When germanium carbide (space group P3m1, #156) (external pressure of 10 GPa) is calculated with GFN1-xTB (tight binding), the calculated lowest direct bandgap is 3.698 eV.
When HgInAsSe (space group R3m) (+1.12% shear strain between [1-100] and [11-20]) is calculated with HSE06, the calculated lowest direct bandgap is 0.197 eV.
When SrHOI (space group C2/m, #12) (fixed SrHOBr cell) is calculated with PBE0-1/3, the calculated lowest direct bandgap is 6.885 eV.
We ran HSE06 on LiAg2MoO3F3 (space group R3) (on the lattice of Na2LiMoO3F3) and found that its calculated lowest direct bandgap is 3.728 eV.
We ran r²SCAN on BiGaPt<sub>2</sub>Zr<sub>2</sub> (space group I-42d, #122) (+2% (110) biaxial strain) and found that its calculated lowest direct bandgap is 0.860 eV.
When Al2Ti2O7 (space group C2/c) (+1.5% uniaxial strain along [001]) is calculated with HSE06, the calculated lowest direct bandgap is 5.470 eV.
We ran sX-LDA on Al<sub>4</sub>GaPSb<sub>4</sub> (space group R3m, #160) and found that its calculated lowest direct bandgap is 0.372 eV.
We ran PBEsol on YSrF<sub>5</sub> (space group P4/mmm, #123) and found that its calculated lowest direct bandgap is 6.381 eV.
We ran LDA on BeCdGe2P4 (space group I-4) and found that its calculated lowest direct bandgap is 1.114 eV.
We ran TASK on Al<sub>3</sub>Ga<sub>3</sub>In<sub>2</sub>N<sub>8</sub> (space group P3m1, #156) and found that its calculated lowest direct bandgap is 2.017 eV.
We ran HSE12 on MgCa<sub>5</sub>Te<sub>5</sub>S (space group Cm, #8) (-1.5% (100) biaxial strain) and found that its calculated lowest direct bandgap is 3.165 eV.
When InZnCsCl<sub>6</sub> (space group P312, #149) is calculated with DD-r²SCANH, the calculated lowest direct bandgap is 7.140 eV.
We ran evGW@r²SCAN on β-InSe (space group P63/mmc) (-1% uniaxial strain along [0001]) and found that its calculated lowest direct bandgap is 1.433 eV. In the lab, InSe (P63/mmc) shows a band gap of 1.34 eV (as the energy of the lowest free exciton, at 17 K, by optical absorption, on a single crystal).
When tricalcium divanadate (space group C2/m, #12) (uniaxial [010] strain of -1.5%) is calculated with r²SCAN, the calculated lowest direct bandgap is 4.005 eV. Experimentally, unstrained Ca3V2O8 (R3c) has a band gap of 3.55 eV (powder, UV-vis diffuse reflectance).
We ran HSEsol on BiSe2 (space group C2/m) and found that its calculated lowest direct bandgap is 1.243 eV.
We ran DD-RSH-CAM on MgTlSbBr<sub>6</sub> (space group P312, #149) (external pressure of 0.5 GPa) and found that its calculated lowest direct bandgap is 4.146 eV.
We ran HSEsol on Bi<sub>2</sub>Au<sub>3</sub>La<sub>3</sub>AsH<sub>3</sub> (space group R3, #146) and found that its calculated lowest direct bandgap is 0.949 eV and its hole conductivity effective mass (directional harmonic mean) is 0.200 mₑ.
When C<sub>14</sub>H<sub>14</sub>N<sub>4</sub>O<sub>4</sub> (space group P-1, #2) is calculated with RS-DDH, the calculated lowest direct bandgap is 4.636 eV.
We ran LAK on Pb2ZrO4 (space group I4/mmm) (on the lattice of Ba2ZrO4) and found that its calculated lowest direct bandgap is 2.319 eV.
When hydrogen chloride (space group Pnma, #62) (external pressure of 1.5 GPa) is calculated with HSE06, the calculated lowest direct bandgap is 7.331 eV.
We ran r²SCAN on InTlO<sub>2</sub> (space group Ima2, #46) and found that its calculated lowest direct bandgap is 2.212 eV.
When ordered Hg<sub>0.5</sub>Zn<sub>0.5</sub>O (space group R-3m, #166) ((10-10) biaxial strain, ε<sub>∥</sub> = -2.4%, ε<sub>⊥</sub> = 0) is calculated with DD-r²SCANH, the calculated lowest direct bandgap is 3.044 eV.
When ZrGeTe4 (space group Cmc21) (at 1.5 GPa) is calculated with HSE06, the calculated lowest direct bandgap is 0.721 eV.
When K<sub>6</sub>OSe<sub>2</sub> (space group P-3m1, #164) (sheared by +3% between the [1-100] and [0001] axes) is calculated with DSH, the calculated lowest direct bandgap is 3.838 eV and the median of the optical transition energies is 8.030 eV.
When H<sub>4</sub>SnNCl<sub>3</sub> (space group R3, #146) is calculated with rMGGAC, the calculated lowest direct bandgap is 3.325 eV.
When RhBaO<sub>6</sub>Br (space group P312, #149) (fixed BaRhO<sub>6</sub>I cell) is calculated with TASK, the calculated lowest direct bandgap is 0.893 eV.
When Zn<sub>2</sub>MgO<sub>3</sub> (space group P3m1, #156) is calculated with GW (G₀W₀@PBE), the calculated lowest direct bandgap is 2.634 eV. Experimentally, Zn2MgO3 (alloy, P63mc) has a band gap of 3.99 eV (film, optical transmission).
We ran DD-r²SCANH on zirconium trisulphide (space group Cmcm, #63) and found that its calculated lowest direct bandgap is 2.137 eV. Experimentally, ZrS3 (ZrSe3 type, P21/m) has a smallest direct gap of 2.57 eV (single crystal, E perpendicular to b, optical absorption).
We ran rev-vdW-DF2 on NbLiS<sub>3</sub> (space group Amm2, #38) and found that its calculated lowest direct bandgap is 0.918 eV.
When Na2YSbO4 (space group P2/m) is calculated with optB88-vdW, the calculated lowest direct bandgap is 1.889 eV.
When Hg<sub>2</sub>Cd<sub>3</sub>S<sub>3</sub>Te<sub>2</sub> (space group I-4m2, #119) is calculated with HSE06, the calculated lowest direct bandgap is 0.717 eV.
When Ag4HgGe2S7 (space group Cc) is calculated with LDA, the calculated lowest direct bandgap is 0.632 eV.